First-principles data

According to PBE, Co4HfZrSi4 (Cmmm) has a density of electronic states g(E) within roughly 0.2 eV on either side of the Fermi level of 0.521 states/eV per atom. According to CHGNet 0.3.0 (machine-learned potential), AlSbO$_{4}$ (P-42$_{1}$m, tetragonal) has a cell volume per atom of 10.7 Å³ per atom. According to r2SCAN, zinc blende ZnS (F-43m, cubic) has a ΔE$_{f}$ of -1.00 eV atom⁻¹. Experimentally, it has a formation enthalpy of -1.068 eV/atom (zincblende, 298.15 K). According to LDA, Na$_{2}$S (P6$_{3}$/mmc, hexagonal) has a m$_{h}$* (harmonic average over directions) of 0.503 m_0. According to r2SCAN, CsCl-type CsF (Pm-3m, cubic) has a cell volume per atom of 24.0 Å³ per atom. As measured, CsF (Fm-3m) has a volume of 27.11 Å³/atom (diffraction). At the PET-OMAD-S (machine-learned potential) level, cassiterite (SnO$_{2}$) (at 6 GPa) shows a cell volume per atom of 11.8 Å³ per atom. Measurements on SnO2 (P42/mnm) at ambient pressure find a volume of 11.91 Å³/atom (diffraction). At the PBEsol level, Ti5Cr2N7 (C2/m) (C2/m order with 48% unlike pairs) shows a density of electronic states g(E) within roughly 0.4 eV on either side of the Fermi level of 0.404 states/eV per atom, a spin polarization near E$_{F}$ of -18.89 %, a largest single-site spin moment (m$_{max}$) of 1.703 μ_B and an energy difference ΔE with respect to the C2/m arrangement having 38% dissimilar-atom pairs of -5.635 meV/atom. At the PBEsol level, C11b Cr$_{2}$Al (I4/mmm, tetragonal) shows a density of electronic states g(E) within roughly 0.2 eV on either side of the Fermi level of 0.852 states/eV per atom and a Fermi velocity averaged over the Fermi surface of 2.699 10⁵ m/s.